Computed values

Crystal; Space group; System; observed; Theory; Result
YScNb3C4; Cm; -; -; DFT-PBEsol; electronic density of states near the Fermi level (within about 0.2 eV) 0.350 states/eV per atom
Pt₂MoSe₃Te₃; #156; -; -; r²SCAN+rVV10; average volume per atom 23.7 Å³ per atom
Hf4PtPd; P4/mmm; +1.5% biaxial strain in the (001) plane; -; DFT-r2SCAN; "electronic density of states near the Fermi level (within about 0.2 eV) 0.512 states/eV per atom; energy difference ΔE with respect to the unstrained lattice 5.121 meV atom⁻¹; average in-plane normal stress (+ tensile, − compressive) 2.921 GPa"
C3H6N8; P-1; at 3 GPa; C3H6N8 (P-1) at ambient pressure: volume = 8.57 Å³/atom (150 K, diffraction); r²SCAN+D3(BJ)-ATM; average volume per atom 7.6 Å³ per atom
GaAuZr; #194; -; -; DFT-r2SCAN; electronic density of states near the Fermi level (within about 0.2 eV) 0.713 states/eV per atom
Ruddlesden-Popper ZrBa₂O₄; -; +3% strain along the [001] axis, no transverse cell relaxation; -; HSEsol; "calculated Eg (direct) 4.806 eV; median photon energy of the optical transitions 9.755 eV"
C₈H₁₈As₂O₄; #12; -; -; r²SCAN+D4; conduction-band effective mass 4.26 m_0
R-Nb₂O₅; -; -2% isotropic strain within the (010) plane; unstrained Nb2O5 (phase not stated): electron mass = 3 m_e (density-of-states); TASK; conduction-band effective mass 0.61 m_0
PbAgSeF; #129; -; -; DFT-HSE06; "calculated Eg (direct) 2.489 eV; orientationally averaged effective hole mass (harmonic average) 0.518 m_0"
Ge₁₀SiC; #8; -; -; GFN1-xTB (tight binding); electronic density of states near the Fermi level (within about 0.4 eV) 0.120 states/eV per atom
Ag₁₂NbZrSb₂; #139; -; -; DFT-HSE06; average volume per atom 19.0 Å³ per atom
Al₂TaTi₃N₂; #164; P3̄m1 atomic arrangement with 0% mixed pairs; -; DFT-PBEsol; "electronic density of states near the Fermi level (within about 0.4 eV) 0.391 states/eV per atom; energy relative to the ordered P3m1 structure 10.88 meV atom⁻¹"